First-principles data

PBE+D3(BJ) predicts that rhombohedral ordered GaTe0.25Se0.5S0.25 [R3m] (+3% equibiaxial strain in (0001)) has a volume of 26 Å3/atom.

SevenNet-0 (machine-learned potential) gives orthorhombic Pb2ZrSnO6 [Pmm2] (remark: without LO-TO splitting) a highest-frequency Γ mode without LO–TO splitting of 721 cm-1.

PET-OMat-S (machine-learned potential) predicts that monoclinic Sc2AlN3 [C2/m] has an E_f of -1.6 eV/atom.

MACE-MPA-0 (machine-learned potential) predicts that cubic Co3S4 [Fd-3m] (uniaxial [001] strain of -1.5%) has an energy difference ΔE with respect to the unstrained lattice of 1.596 meV/atom and an axial stress under uniaxial loading (tensile positive) of -2.360 GPa.

r²SCAN gives hexagonal CdSc2SnO6 [P-6m2] (external pressure of 9 GPa) a volume of 12 Å3/atom.

Measurements on CuBr (F-43m) find a band gap of 2.94 eV (298 K). TASK gives zinc-blende CuBr a theoretical energy gap of 1.7 eV.

LAK gives Zr2Ni2Ge3Si [Pm] a D(E) averaged from about 0.2 eV below to about 0.2 eV above EF of 0.284 states/eV per atom.

PBEsol gives orthorhombic GeTaCSn [Pmm2] (remark: doubtful: it includes the strain energy of another functional's geometry) an E_f of 0.6 eV/atom.

r²SCAN gives tetragonal LaLuSc2O6 [P4/mmm] an E_f of -3.5 eV/atom.

When BN (hexagonal (h-BN), P63/mmc) is measured, the smallest direct gap is 6.4 eV (film, 300 K, photocurrent spectroscopy). r2SCANh predicts that orthorhombic BN [Fmm2] has a theoretical minimum vertical band gap of 5.879 eV.

SevenNet-l3i5 (machine-learned potential) predicts that tetragonal Pb4SnSe5 [I4/mmm] (+2.4% biaxial strain in (001), no Poisson relaxation) has an energy difference ΔE with respect to the unstrained lattice of 11.77 meV/atom and an average in-plane stress (tensile positive) of 2.475 GPa.

LDA gives MgTe [P63/mmc] (at 2 GPa) a ΔV/V0 of -4.311 %.

Experiment gives BaTiO3 (P4mm) a Poisson's ratio of 0.3 (ceramic, approximate value), a longitudinal speed of sound of 5.3 km/s (piezoelectric transducer material) and a transverse speed of sound of 3.03 km/s (293 K, sample density 5.5 g/cm3). r²SCAN gives cubic BaTiO3 [Pm-3m] a νH of 0.230, a longitudinal sound speed in the polycrystalline material of 7.472 km s⁻¹, an aggregate shear-wave velocity VS of 4.422 km s⁻¹ and an elastic-constant Debye temperature TD of 624.4 K.

PBE0@PBE gives orthorhombic ordered Ga0.5Al0.5P0.5As0.5 [Pmm2] (uniaxial [010] strain of -1.6%) a theoretical energy gap of 2.4 eV.

LDA gives orthorhombic ScPb2NbO6 [Pmm2] (uniaxial [010] strain of +0.8%) (remark: doubtful) a reciprocal of the direction-averaged inverse hole effective mass of 0.494 m0.

HSE06@PBE predicts that orthorhombic ordered Hf0.5Zr0.5O2 [Pmmn] (external pressure of 8 GPa) has a theoretical minimum vertical band gap of 6.320 eV.